DFT results

crystal; symmetry; method; remark; heat of formation [eV/atom]; experimental value
FeH4Li; Cmmm, No. 65; rev-vdW-DF2; -; 0.06; -
AlIr; Pnma, No. 62; r2SCAN meta-GGA; -; -0.72; AlIr (Pm-3m): formation enthalpy -185 kJ/mol (give or take 0.018, by direct synthesis calorimetry)
Cr2O7SiSr2; P2_1, No. 4; PBE+U; -; -2.87; -
ZrTiC2; P4/mmm; DFT-LDA; -; -0.84; -
copper(I) bromide-IV; P4/nmm, No. 129; PET-MAD-S 1.6+D3(BJ) (machine-learned potential); -; -0.43; CuBr (sphalerite, F-43m): formation enthalpy -104.6 kJ/mol, or -0.5421 eV/atom
SnReS3Se; P3m1; rVV10; -; -0.25; -
Al3GaIn2N6; Cm, No. 8; PET-OMat-S (machine-learned potential); -; -0.75; -
Ag2CoMnO4; I-4m2, No. 119; PW91; -; -0.69; -
As2Cl2NbSb; P3m1, No. 156; PBE+D3(BJ); -; -0.30; -
GaNiZn2; P4/mmm, No. 123; DFT (PBE); -; -0.09; -
SSn5Te4; I4/mmm, No. 139; r2SCAN meta-GGA; doubtful: it includes the strain energy of another functional's geometry; -0.26; -
Au2BiIn6; P-3m1, No. 164; DFT (PBE); doubtful: it includes the strain energy of another functional's geometry; -0.11; -